Simulation summary

IrRhZnSn, (110) film, about 9 Å thick; rev-vdW-DF2; DOS near E_F (about ±0.2 eV) 0.566 states/eV per atom
CoNi3 (Imm2); LDA; DOS near E_F (about ±0.2 eV) 1.439 states/eV per atom; Fermi velocity averaged over the Fermi surface 2.123 10⁵ m/s; spin polarization near the Fermi level -77.51 %; maximum atom-resolved spin moment 1.635 μ_B [measured: CoNi3 (alloy, Fm-3m): ordered moment 1.9 μB (for Co, neutron diffuse scattering)]
CaAlSi (I4₁md), (100) facet, t_film = 6.3 Å; BEEF-vdW; DOS near E_F (about ±0.2 eV) 0.691 states/eV per atom
CoPt3 (R-3m); PBEsol; DOS near E_F (about ±0.2 eV) 1.124 states/eV per atom; Fermi velocity averaged over the Fermi surface 4.138 10⁵ m/s; spin polarization near the Fermi level -20.39 %; maximum atom-resolved spin moment 1.989 μ_B [measured: CoPt3 (L1_2 ordered, Pm-3m): ordered moment 1.64 μB (for Co, bulk, chemically ordered, polarized neutron scattering)]
Fe₄Al₃Si (P4/mmm); HSE06; DOS near E_F (about ±0.2 eV) 0.149 states/eV per atom; spin polarization near the Fermi level -6.73 %; maximum atom-resolved spin moment 1.192 μ_B
TiNbNi (Ima2), (010) facet, t_film = 12.1 Å; optB88-vdW; DOS near E_F (about ±0.2 eV) 1.180 states/eV per atom
Au₃Cu₂Ge (P4/mmm); r²SCAN+SOC; DOS near E_F (about ±0.2 eV) 0.308 states/eV per atom
HfTa4C5 (I4/m); r²SCAN; DOS near E_F (about ±0.2 eV) 0.276 states/eV per atom
NdTeCl (P4/nmm); PBEsol; DOS near E_F (about ±0.2 eV) 1.604 states/eV per atom; spin polarization near the Fermi level 91.90 %; maximum atom-resolved spin moment 2.977 μ_B
LaRh₂CoGa₄ (R3̄m); PBEsol; DOS near E_F (about ±0.2 eV) 0.416 states/eV per atom; VRH shear modulus G 57.89 GPa; Young's modulus (Voigt–Reuss–Hill average) 150.3 GPa; elastic stiffness constant C11 232.6 GPa; elastic stiffness constant C12 105.1 GPa; elastic stiffness constant C13 78.32 GPa
TiPdNiAu, film with its surfaces parallel to the (100) planes, thickness ≈ 8 Å, Cd substituted for the outermost Au; r²SCAN (remark: doubtful: the cells may be in different spin or electronic states, so their differences needn't come from the stated change); DOS near E_F (about ±0.2 eV) 0.628 states/eV per atom
Ir₂In₅ (C2/c), (001) facet, t_film = 11.4 Å; HSE06; DOS near E_F (about ±0.2 eV) 0.286 states/eV per atom
NbNi3 (R-3m), (0001) surface, 19.2 Å film; PBEsol; DOS near E_F (about ±0.2 eV) 0.528 states/eV per atom
YScInAl (F4̄3m), (110) facet, t_film = 7.5 Å; v2-sregTM; DOS near E_F (about ±0.2 eV) 1.080 states/eV per atom
GdPdSb, film with its surfaces parallel to the (101̄0) planes, thickness ≈ 8 Å, Au substituted for the outermost Pd; PBEsol; DOS near E_F (about ±0.2 eV) 0.590 states/eV per atom; spin polarization near the Fermi level -24.24 %; maximum atom-resolved spin moment 7.042 μ_B
SrPd₄Bi₂, film with its surfaces parallel to the (001) planes, ~11 Å thick, indexed on the ordered crystal's axes, outermost Bi replaced by Sb; LDA; DOS near E_F (about ±0.2 eV) 0.625 states/eV per atom